compound; symmetry; case; functional; remark; result; measured
Mg3BN3; #194; (0001) biaxial strain, ε = -1%; PET-OMat-S (machine-learned potential); -; "strain energy E_s 1.669 meV per atom; average in-plane stress (tensile positive) -2.147 GPa"; -
ordered Hf0.5Zr0.5SeTe; #8; (100) biaxial strain, ε = +1.5%; r2SCAN+D3(BJ); -; "strain energy E_s 3.959 meV per atom; average in-plane stress (tensile positive) 1.576 GPa"; -
Na4BaSb2; #166; -; hybrid DFT (HSE06); -; "mass per unit volume 3.553 g/cm³; avg. NN distance r_NN 3.193 Å; unit cell dimension a 5.289 Å; c lattice constant 27.37 Å; ⟨d⟩ from the Sb site to its 10 NNs 3.395 Å"; -
Hf6CNO; #149; -3% uniaxial deformation along [1-100]; DFT (r2SCAN); -; "average DOS within approximately ±0.2 eV of the Fermi level 0.610 states/eV per atom; strain energy E_s 12.49 meV per atom; σ (uniaxial, tension positive) -8.474 GPa"; -
orthorhombic RuB2; -; under +1.5% shear between [001] and [100]; HISS; without LO-TO splitting; highest-frequency Γ mode without LO–TO splitting 878 cm⁻¹; -
NbNiPd; #107; -; r2SCAN+rVV10; -; calculated bandgap energy 0.00 eV; -
HgS; #160; -; DFT (r2SCAN); -; calculated bandgap energy 0.00 eV; HgS (red, P3121): band gap = 2.07 eV
RhAl2; Cmcm; -; BEEF-vdW; -; average DOS within approximately ±0.2 eV of the Fermi level 0.295 states/eV per atom; -
YTi2Rh3; #123; -; hybrid DFT (HSE06); -; "C33 332.2 GPa; C44 47.60 GPa; Hill-averaged Poisson ratio 0.327; longitudinal sound speed in the polycrystalline material 5.513 km s⁻¹; v_t (polycrystal) 2.793 km s⁻¹; Debye temperature from elastic constants 367.4 K"; -
YScGe2O7; C2; -; DFT-PBEsol; -; "frequency of the lowest Γ-point optical mode (negative values denote imaginary frequencies) 79.09 cm⁻¹; mean electronic dielectric constant ε_∞ 3.770; isotropically averaged refractive index n(λ → ∞) 1.942"; -
rhombohedral KNbO3; R3m; -0.5% biaxial strain in the (10-10) plane; vdW-DF; -; volume per atom 13.9 Å³/atom; unstrained KNbO3 (P4mm): volume = 12.98 Å³/atom (diffraction)
V4Cr2N3; #5; -; PET-OMat-S (machine-learned potential); -; "G_H 129.3 GPa; Young's modulus (Voigt–Reuss–Hill average) 333.8 GPa; Hill-averaged Poisson ratio 0.291; longitudinal sound speed in the polycrystalline material 8.318 km s⁻¹; v_t (polycrystal) 4.520 km s⁻¹; Debye temperature from elastic constants 692.4 K"; -